BiSb₃SeTe₅ (Cm, monoclinic) by PBE+D3(BJ) -> volume per atom 31 Å^3/atom
InGa₃O₆ (Cm, monoclinic) by DFT (PBEsol) -> calculated VBM–CBM gap 1.3 eV; vs measured: In0.5Ga1.5O3 (alloy, monoclinic beta-Ga2O3 type (dominant), C2/m): band gap 4.55 eV (film)
ZrTiN₂ (C2/m, monoclinic) by r2SCAN meta-GGA -> density of states within about 0.4 eV of the Fermi energy 0.384 states/eV per atom
VNbO4 (I41md) by PET-OMat-S (machine-learned potential) -> volume per atom 12 Å^3/atom
MnTe (manganese telluride) (P6₃/mmc, hexagonal), (11-20) biaxial strain, ε = +2% by DFT (PBEsol) -> volume per atom 22 Å^3/atom; vs measured: unstrained MnTe (Fm-3m): volume 26.73 Å³/atom (diffraction)
Sc₅N₄P (R-3m, rhombohedral), (11-20) biaxial strain, ε = +1.5% by DFT (PBE) -> density of states within about 0.2 eV of the Fermi energy 0.179 states/eV per atom, elastic strain energy 5.632 meV per atom, mean in-plane stress σ∥ (positive = tensile) 4.672 GPa
In2GaAlO6 (Cm) by DFT-LDA (remark: doubtful) -> harmonic average of the effective mass of holes over crystal directions 2.012 m0
Hf₂Ru₂AsP (P-6, hexagonal) by DFT-LDA -> volume per atom 15 Å^3/atom